Simulation summary

compound	space group	system	experiment	theory	remark	result
Au2SiS3(101) slab	P-1	-	-	r2SCAN meta-GGA	-	surface energy 0.16 J/m²
Mo7TaGe8Si8	P4mm	-	-	r2SCAN meta-GGA	-	density 7.59 g/cm³; energy above competing phases 19 meV/atom; cohesive energy 5.13 eV/atom; states at Fermi level 0.16 per eV per atom
CaSiB2O6	R-3	-	-	r2SCAN meta-GGA	-	bulk modulus 154 GPa
BaSc2Se4	Pnma	-	-	r2SCAN+rVV10	-	volume 25.6 Å³ per atom
Pd3La2SrS4	I-42d	-	-	HSE06 hybrid DFT	-	calculated band gap 2.21 eV
CuMgBeInTe4	I-4	-	-	r2SCAN+rVV10	-	formation energy -0.51 eV per atom
AuCs2	P42/mnm	-	-	r2SCANh	-	calculated band gap 0.00 eV
MgLa2S4	Fd-3m	-	-	HSE06 hybrid DFT	-	net magnetic moment 0.00 μB per atom
Fe6Sn23	Fm-3m	-	-	r2SCAN meta-GGA	-	net magnetic moment 0.00 μB per atom
Sc3Bi2SbO12	P2/c	-	-	r2SCAN+rVV10	-	volume 12.2 Å³ per atom
Rh3In5GaTe	Fmm2	(100) surface	-	r2SCAN meta-GGA	-	adsorption energy of whole CO2 in r2SCAN -0.16 eV
Zn7CuLi24P4	P3m1	-	-	r2SCAN meta-GGA	-	net magnetic moment 0.00 μB per atom
TiB2(110) slab	I41/amd	-	TiB2 (P6/mmm): work function = 3.95 eV (Richardson constant A = 35 A/cm2/K2, thermionic emission)	r2SCAN meta-GGA	-	work function 4.23 eV
SnGeO3	R-3	-	-	r2SCAN meta-GGA	-	formation energy -1.67 eV per atom
Ti2BN(113) slab	P21/m	-	-	r2SCAN meta-GGA	-	surface energy 2.11 J/m²
ordered Ba0.75Sr2.25BiBr3	C2	-	-	HSE06 hybrid DFT	-	volume 41.6 Å³ per atom
Ni3Mn	P63/mmc	-	Ni3Mn (Cu3Au(L1_2) type, ordered, Pm-3m): saturation magnetisation = 1.09 T (extrapolated to 0 K, highest reported value); Ni3Mn (Pm-3m): ordered moment = 3.5 μB (for Mn, neutron diffraction)	r2SCAN meta-GGA	-	largest atomic moment 3.57 μB; magnetisation 1.47 T; size of the spin polarisation at Fermi level 56 %; lead of parallel spins over the best other order 71 meV per magnetic atom
Ga2CdS4	C2	-	Ga2CdS4 (I-4): volume = 22.37 Å³/atom (diffraction)	HSEsol	-	volume 22.2 Å³ per atom
Cu2Se	P4212	element: Cu, temperature: 600, vacancies: 0	-	PET-MAD corrected by r2SCAN, by classical dynamics	an upper limit	log tracer diffusion coefficient of Cu (or its upper limit) at 600 K in the perfect crystal -5.16 log₁₀ of cm²/s
HgY2Se2S2	P-3m1	-	-	r2SCAN+rVV10	-	formation energy -1.63 eV per atom
NbO2(NO3)	C2/c	-	-	HSE06 hybrid DFT	-	calculated least direct gap 3.39 eV; calculated band gap with spin-orbit coupling 2.83 eV
HfPd2Se2	P-3m1	-	-	r2SCAN meta-GGA	-	formation energy -0.63 eV per atom
K2OsO4	I4/mmm	no spin	-	r2SCAN meta-GGA	-	volume 14.2 Å³ per atom
Sn3NiAs4	I-42m	-	-	r2SCAN+rVV10	-	density 5.77 g/cm³; energy above competing phases 79 meV/atom; cohesive energy 3.53 eV/atom; states at Fermi level 0.13 per eV per atom
V2MnF12	P21	-	-	r2SCAN+U+rVV10	-	volume 12.3 Å³ per atom
NiMg2Sc	Cmcm	-	-	r2SCAN meta-GGA	-	volume 19.0 Å³ per atom
Ga2Ni2SmCa	P4mm	-	-	r2SCAN meta-GGA	-	shear modulus 34 GPa; Young's modulus 86 GPa
CdP2	P41212	-	CdP2 (tetragonal): density = 4.19 g/cm³	r2SCAN+rVV10	-	density 4.18 g/cm³; energy above competing phases -30 meV/atom; cohesive energy 2.98 eV/atom
Al4Ni3YO12	Im-3	-	-	r2SCAN meta-GGA	-	largest atomic moment 0.85 μB; magnetisation 0.20 T; lead of parallel spins over the best other order 1 meV per magnetic atom
SnPbK2Br2Cl4	P21/c	S substituting for Cl	-	r2SCAN+rVV10, against HSE06's band edges	-	defect's deepest level, from the nearer band edge 0.42 eV; dopant acceptor level above the valence-band top 0.42 eV
Al5Ru12Zr9Cs2Sb2	P-4m2	-	-	r2SCAN meta-GGA	-	surface energy of the lowest termination of the easiest face 0.04 J/m²; work function of the lowest termination of the easiest face 1.17 eV
Zr7Ge2C6	P63/mmc	-	-	r2SCAN meta-GGA	-	formation energy -0.89 eV per atom